Computed values

With HSE06, we obtain for Cs2TlGaF6 (Fm-3m) a theoretical direct gap Eg^dir of 6.68 eV, a ρ_calc of 5.48 g/cm³ and an energy relative to the most stable decomposition products of -14 meV per atom.

With r2SCAN+D4, we obtain for CuSi2O5 (Ama2) a theoretical direct gap Eg^dir of 2.53 eV.

With r2SCAN+U, we obtain for Ca2OsVO6 (P21/c) a theoretical direct gap Eg^dir of 0.63 eV.

Calculations on PdBrCl (R-3) with HSE06 yield a theoretical direct gap Eg^dir of 2.38 eV.

With r²SCAN, we obtain for BaOs2O6 (Fm-3m) a theoretical direct gap Eg^dir of 0.93 eV.

Calculations on Sr2EuTaO6 (R-3) with r²SCAN yield a theoretical direct gap Eg^dir of 0.84 eV.

With HSE06, we obtain for Cs4AgBiSe (R3m) a theoretical direct gap Eg^dir of 1.07 eV.

Calculations on CaSb2O4 (I4/mmm) with HSE06 yield a theoretical direct gap Eg^dir of 2.16 eV.

With PBE, we obtain for HfPtSi (F-43m) a theoretical direct gap Eg^dir of 2.13 eV.

With HSE06, we obtain for Li3SbSe4 (P-43m) a theoretical direct gap Eg^dir of 2.97 eV, a ρ_calc of 2.93 g/cm³ and an energy relative to the most stable decomposition products of 45 meV per atom.

With r²SCAN, we obtain for SbBO4 (I-4) a theoretical direct gap Eg^dir of 3.80 eV.

With HSE06, we obtain for Cs2NaAgCl6 (Fm-3m) a theoretical direct gap Eg^dir of 1.29 eV and a ρ_calc of 3.42 g/cm³.

With HSE06+D3, we obtain for NaLiThN2 (P-3m1) a theoretical direct gap Eg^dir of 3.28 eV, a ρ_calc of 7.07 g/cm³ and an energy relative to the most stable decomposition products of 7 meV per atom.

With HSE06, we obtain for CaZn2N2 (P63/mmc) a theoretical direct gap Eg^dir of 1.61 eV. Experimentally, CaZn2N2 (trigonal P-3m1) has a band gap of 1.8 eV (powder, 300 K, diffuse reflectance).

With r2SCAN+rVV10, we obtain for ZnBe3ReN5 (Cc) a theoretical direct gap Eg^dir of 1.87 eV.

With HSE06, we obtain for LiZnBO3 (Cm) a theoretical direct gap Eg^dir of 5.67 eV and a ρ_calc of 3.49 g/cm³.